Formula & Space group & Case & experimental value & Functional & Remark & Calculated bandgap [eV] \\
\hline
InAl₂P₂As(010) surface & Cm, #8 & 8.0 Å thick film & - & HSE06 & - & 2.1 \\
Ba₂SnTe₃(001) surface & C2/c, #15 & 18.1 Å thick film & - & HISS & - & 2.2 \\
AmCl₃ & P6₃/m, #176 & - & - & HSE03 & doubtful & 2.0 \\
wurtzite-derived ZnTiN₂ & - & - & - & HSE06 & - & 3.6 \\
ScNbCo₂Sb₂(010) surface & Pmn2₁, #31 & 8.4 Å thick film & - & evGW0@PBEsol & doubtful: the gap is so narrow that the bands may be crossed or inverted & 0.0 \\
Co₂AuCuN & P4/mmm, #123 & - & - & LDA & - & 0.0 \\
Sr2BaCa3N2Sb2 & Fmmm & - & - & CAM-B3LYP & - & 3.2 \\
HfZrVS₆ & R3, #146 & - & - & LDA & - & 0.0 \\
Pd₃Ag₂Sn(010) surface & Cmmm, #65 & 6.1 Å thick film & - & HSE06 & - & 0.0 \\
GaAl₃N₃As(112̄0) surface & P3m1, #156 & 8.2 Å thick film & - & HSE03+SOC & - & 0.8 \\
La₃AgO₆ & P2/m, #10 & - & - & r²SCAN & - & 1.4 \\
TiMoReS₆ & Cm, #8 & nanosheet, 1-layer & - & r²SCAN+D3(BJ) & - & 0.0 \\
InAl3Sb4 & Cm & (010) surface, 11.1 Å film & - & HSE06 & - & 1.1 \\
Mg₄Hf₄SbAs₃ & Amm2, #38 & - & - & r²SCAN & - & 0.0 \\
Cs2PuO2Cl4 & C2/m & (001) surface, 17.7 Å film & - & HSEsol & - & 2.9 \\
Ti₃InN(010) surface & C2/m, #12 & 6.2 Å thick film & - & vdW-DF-cx & - & 0.0 \\
ZrSiS₄ & P2/m, #10 & - & - & rVV10 & - & 0.0 \\
Mg₂TeS & Cm, #8 & - & - & LDA & - & 1.8 \\
Nb4V2C3 & P31m & (10-10) surface, 18.2 Å film & - & HSE06 & - & 0.0 \\
Rh₈Pt(100) surface & I4/mmm, #139 & 8.1 Å thick film & - & TM & - & 0.0 \\
RuTeSe & P2/m, #10 & - & - & PBEsol+DMFT & - & 0.0 \\
CsNiI₃(101̄0) surface & P6₃/mmc, #194 & 20.5 Å thick film & bulk CsNiI3 (P63/mmc): optical gap = 1.47 eV (powder, diffuse reflectance) & HSE06 & not the ground state & 2.5 \\
MgSi2O5 & Cmcm & (001) surface, 14.4 Å film & - & HSE12s & - & 5.6 \\
Ca₃ScCu₄ & P4/mmm, #123 & - & - & PBEsol & - & 0.0 \\
HfZr₄Se₁₀ & C2/m, #12 & - & - & HSE06+D3 & - & 1.0 \\
ReO₃(101̄0) surface & P6/mmm, #191 & 9.3 Å thick film & bulk ReO3 (Pm-3m): band gap = 0 eV (a metal, no gap) & PBEsol & - & 0.0 \\
YAu2Al2 & I4/mmm & - & - & rVV10 & - & 0.0 \\
MgZr₃Pt₂PdIn₂(010) surface & Amm2, #38 & 13.1 Å thick film & - & HSE06 & - & 0.0 \\
Hf₆MoAl(100) surface & I4/mmm, #139 & 6.8 Å thick film & - & HSE06 & - & 0.0 \\
Ba₃MnN₃ & P6₃/m, #176 & - & - & optPBE-vdW & - & 0.0 \\
Co₃NiCu₃(010) surface & Imm2, #44 & 5.2 Å thick film & - & r²SCAN & - & 0.0 \\
Zr₂MoSi₆(001) surface & C222, #21 & 20.0 Å thick film & - & HSE06 & - & 0.0 \\